Calculated properties

| Crystal | Space group | Functional | Remark | Result | experiment |
|---|---|---|---|---|---|
| BiCdS$_2$Cl | Pnma, no. 62 | r²SCAN+rVV10 | - | magnetic moment 0.00 Bohr magnetons per atom | - |
| Sr$_5$Sb$_3$Cl | P6$_3$/mcm, no. 193 | DFT (PBE) | - | heat of formation -1.35 eV atom⁻¹ | - |
| AgBS$_2$ | R3, no. 146 | HSEsol | - | calculated band gap 2.95 eV | - |
| LiMnO2 | C2/c | HSE06 hybrid DFT | - | calculated band gap 2.98 eV | - |
| NiTa$_2$S$_5$ | Cmcm, no. 63 | HSE06 hybrid DFT | - | calculated band gap 0.43 eV | band gap 0.27 eV (orthorhombic layered Cmcm, single crystal, infrared spectroscopy) |
| AcTe | Pm$\bar{3}$m, no. 221 | DFT (PBE) | - | crystal density 8.73 g/cc; E$_{hull}$ (compound itself excluded from the hull) 99 meV atom⁻¹; cohesion energy 4.44 eV atom⁻¹; DOS at E$_F$ 0.81 per eV per atom | - |
| famatinite Cu3SbS4 | I-42m | r2SCAN meta-GGA | - | crystal density 4.72 g/cc; E$_{hull}$ (compound itself excluded from the hull) 15 meV atom⁻¹; cohesion energy 3.57 eV atom⁻¹ | density 4.635 g/cm³ (famatinite, 300 K) |
| ordered TlI$_{0.5}$Br$_{0.5}$ | R$\bar{3}$m, no. 166 | r²SCAN+rVV10 | - | crystal density 6.58 g/cc; E$_{hull}$ (compound itself excluded from the hull) 28 meV atom⁻¹; cohesion energy 2.72 eV atom⁻¹ | - |
| KTaF6 | P312 | r²SCAN0 | - | heat of formation -3.58 eV atom⁻¹ | - |
| ThCo$_2$Al$_2$ | I4/mmm, no. 139 | r2SCAN meta-GGA | - | max. atomic moment 1.06 μ_B; μ$_{0M}$ 0.00 T; abs(P(E$_F$)) 0.0 %; E(lowest non-FM order) − E(FM) -42.3 meV per magnetic atom | - |
| Ca$_2$Zr$_3$Ni$_5$Sb$_5$ | I$\bar{4}$m2, no. 119 | DFT (PBE) | - | atomic volume 20.2 Å³/atom | - |
| Mg$_3$Co$_5$B$_2$ | Pbam, no. 55 | r2SCAN meta-GGA | - | atomic volume 11.6 Å³/atom | - |
| CsLiHgCl$_4$ | I222, no. 23 | HSEsol | - | atomic volume 32.2 Å³/atom | - |
| NH$_4$HPCl$_3$ | C2/m, no. 12 | r²SCAN+D4 | - | calculated direct band gap 3.77 eV | - |
| Rb$_2$HfO$_3$ | C2/m, no. 12 | r2SCAN meta-GGA | - | magnetic moment 0.00 Bohr magnetons per atom | - |
| EuInBS$_4$ | Ama2, no. 40 | r²SCAN+rVV10 | - | max. atomic moment 6.79 μ_B; μ$_{0M}$ 0.00 T; E(lowest non-FM order) − E(FM) -2 meV per magnetic atom | - |
| LuAsSe | Pnma | r2SCAN meta-GGA | - | heat of formation -1.53 eV atom⁻¹ | - |
| Cs$_3$FeO$_4$ | Fmm2, no. 42 | r²SCAN+U | - | atomic volume 22.9 Å³/atom | - |
| LiZr2Ni2 | P4/mbm | r2SCAN meta-GGA | - | crystal density 6.12 g/cc; E$_{hull}$ (compound itself excluded from the hull) 119 meV atom⁻¹; cohesion energy 4.70 eV atom⁻¹; DOS at E$_F$ 0.81 per eV per atom | - |
| Ca$_7$SiSb$_2$O$_2$ | I4/mmm, no. 139 | r²SCAN+rVV10 | - | heat of formation -1.80 eV atom⁻¹ | - |
| BaCa$_6$Cu | Cmcm, no. 63 | DFT (PBE) | - | atomic volume 40.2 Å³/atom | - |
| FeCl$_2$·2H$_2$O | Immm, no. 71 | HSE06+D3 | - | calculated band gap 4.03 eV | - |
| KHf$_2$Te$_6$ | Amm2, no. 38 | r²SCAN+rVV10 | - | atomic volume 31.0 Å³/atom | - |
| thortveitite-type Mg$_2$As$_2$O$_7$ | - | r2SCAN meta-GGA | - | heat of formation -2.05 eV atom⁻¹ | - |
| ordered BaMg$_{0.5}$Cd$_{1.5}$Bi$_2$ | P$\bar{4}$m2, no. 115 | r²SCAN+rVV10 | - | crystal density 7.63 g/cc; E$_{hull}$ (compound itself excluded from the hull) 15 meV atom⁻¹; cohesion energy 2.64 eV atom⁻¹; DOS at E$_F$ 0.037 per eV per atom | - |
| ZrBrCl | P21/m | HSEsol | - | atomic volume 25.3 Å³/atom | - |
| Cs3Ho2F9 | P63/mmc | HSE06 hybrid DFT | - | heat of formation -3.61 eV atom⁻¹ | - |
| KDy$_2$NiO$_5$ | C2/m, no. 12 | r2SCAN meta-GGA | 4f moments left out | max. atomic moment 1.21 μ_B; μ$_{0M}$ 0.07 T; abs(P(E$_F$)) 43 %; E(lowest non-FM order) − E(FM) 41 meV per magnetic atom | - |
| Li$_3$Y$_2$AsP$_2$ | R$\bar{3}$m, no. 166 | r2SCAN meta-GGA | - | crystal density 3.82 g/cc; E$_{hull}$ (compound itself excluded from the hull) 17 meV atom⁻¹; cohesion energy 4.16 eV atom⁻¹ | - |
| BaCu2As4 | Fddd | r²SCAN+rVV10 | - | crystal density 6.10 g/cc; E$_{hull}$ (compound itself excluded from the hull) -5 meV atom⁻¹; cohesion energy 3.72 eV atom⁻¹; DOS at E$_F$ 0.24 per eV per atom | - |
| KScTe$_2$ | P6$_3$/mmc, no. 194 | r²SCAN+rVV10 | - | crystal density 4.40 g/cc; E$_{hull}$ (compound itself excluded from the hull) 6 meV atom⁻¹; cohesion energy 4.01 eV atom⁻¹ | - |
| K$_2$NaScBr$_6$ | Fm$\bar{3}$m, no. 225 | r²SCAN+rVV10 | - | atomic volume 31.8 Å³/atom | - |